First-principles data

MACE-MPA-0 (machine-learned potential) predicts that WCoCuAl (P4mm) (+1% uniaxial strain along [100]) has a total energy per atom referenced to zero strain of 0.626 meV/atom and a uniaxial stress (+ tensile, − compressive) of 1.498 GPa.

SCAN gives tetragonal O2PtZn (P4/nmm) (-2.25% equibiaxial strain in (001), other strain components zero) (remark: doubtful) a m_h* (harmonic average over directions) of 0.426 m0.

PBEsol gives Pb2BiTaO6 (R-3) a heat of formation of -1.78 eV/atom.

LDA predicts that Ga6SbBi5 (Pmm2) (remark: doubtful: it includes the strain energy of another functional's geometry) has a heat of formation of 0.00 eV/atom.

SevenNet-0 (machine-learned potential) predicts that orthorhombic O2Sn (C2221) has a heat of formation of -1.31 eV/atom. As measured, O2Sn (tetragonal, P42/mnm) has a formation enthalpy of -577.6 kJ/mol (298.15 K).

PBE gives α′-Ag3In (Pm-3m) a longitudinal wave velocity of the polycrystalline aggregate of 3.338 km s⁻¹, a transverse acoustic velocity v_T in polycrystalline form of 1.466 km s⁻¹ and a Debye temperature (elastic) of 184.7 K.

PBEsol gives tetragonal Al2O6SrTi (P4/mmm) a computed min. direct gap of 0.879 eV.

SCAN predicts that LiNbO3 (Cmcm) has an average volume per atom of 14.1 Å³/atom. As measured, LiNbO3 (R3c) has a volume of 10.62 Å³/atom (293 K, diffraction).

PBEsol predicts that VFeN2 (P-4m2) (-3% uniaxial strain along [100], other dimensions held) has a mean nearest-neighbour distance of 1.825 angstrom, a shortest N–neighbor distance in the first coordination shell of 1.811 angstrom and a distance from nitrogen to the furthest atom in its first coordination sphere of 1.861 angstrom.

PBEsol predicts that Mn2ReCSn (P4/mmm) (-0.5% biaxial strain in the (001) plane) has a cell parameter a of 3.880 angstrom, a unit-cell edge length c of 4.088 angstrom, a density of 11.51 g cm⁻³, a mean nearest-neighbour distance of 2.122 angstrom, a shortest Mn–neighbor distance in the first coordination shell of 1.940 angstrom and a distance from manganese to the furthest atom in its first coordination sphere of 1.940 angstrom.

r2SCAN gives orthorhombic CsLaO6Zr2 (Amm2) (-3% strain along the [010] axis, no transverse cell relaxation) a m_h* (harmonic average over directions) of 1.357 m0, a total energy per atom referenced to zero strain of 11.54 meV/atom and a uniaxial stress (+ tensile, − compressive) of -8.634 GPa.

GW (G0W0@LDA) gives B1 AlN (-3% equibiaxial strain in (001), other strain components zero) a computed VBM–CBM gap of 6.29 eV. Measurements on unstrained AlN (phase not stated) find a band gap of 6.3 eV (5 K).